DFT results

Task: estimate the r²SCAN result for Al3Hg3S3IBr2 in P31m, No. 157.
Answer: formation energy -0.9 eV/atom

Task: estimate the B3LYP result for Cd2HgBeS4 in R3m, No. 160 (remark: without LO-TO splitting).
Answer: highest zone-center phonon frequency 604 cm-1

Task: estimate the PBEsol+DMFT result for GaPd2La in R-3m, No. 166.
Answer: largest lasting moment of a d shell in the paramagnet 0.019 μB, largest instantaneous moment of a d shell 0.728 μB and mass enhancement of the quasiparticles 1.009

Q: What does PBEsol give for AlAg2 in I4/mmm, No. 139?
A: The lowest optical phonon at the zone centre (negative if imaginary) is 128.1 cm⁻¹.

Task: estimate the r²SCAN result for TaSi2 in Fddd.
Answer: volume 15 Å³/atom
When TaSi2 (P6422) is measured, the volume is 14.47 Å³/atom (diffraction).

Q: What does optPBE-vdW give for CaRbAs in P4/nmm, No. 129?
A: The volume is 35 Å³/atom.

Task: estimate the PBEsol result for Cu3PS4 in I-42m, No. 121.
Answer: lowest optical phonon at the zone centre (negative if imaginary) 73.28 cm⁻¹

Q: What does r²SCAN give for Ga2AlP2Bi in I-4m2 (on the lattice of Ga2AlP2Sb)?
A: The mean distance to the nearest neighbour is 2.424 Å and the mean distance from the Bi site to its 4 nearest neighbours is 2.628 Å.

Task: estimate the r²SCAN result for monoclinic Lu2O3 in C2/m.
Answer: computed band gap 4.5 eV
Measurements on Lu2O3 (cubic, Ia-3) find a band gap of 5.8 eV.

Q: What does HSE06 give for MoVZr in P3m1, No. 156?
A: The computed band gap is 0.0 eV.

Task: estimate the optB88-vdW result for MgZn3O4 in Cmmm (-3.6% uniaxial strain along [100], other dimensions held).
Answer: computed band gap 1.6 eV
Experiment gives MgZn3O4 (alloy, P63mc) a band gap of 3.83 eV (film, optical absorption).

Task: estimate the PBEsol result for TiNbVW in F-43m (at 4.5 GPa) (remark: without LO-TO splitting).
Answer: highest zone-center phonon frequency 251 cm-1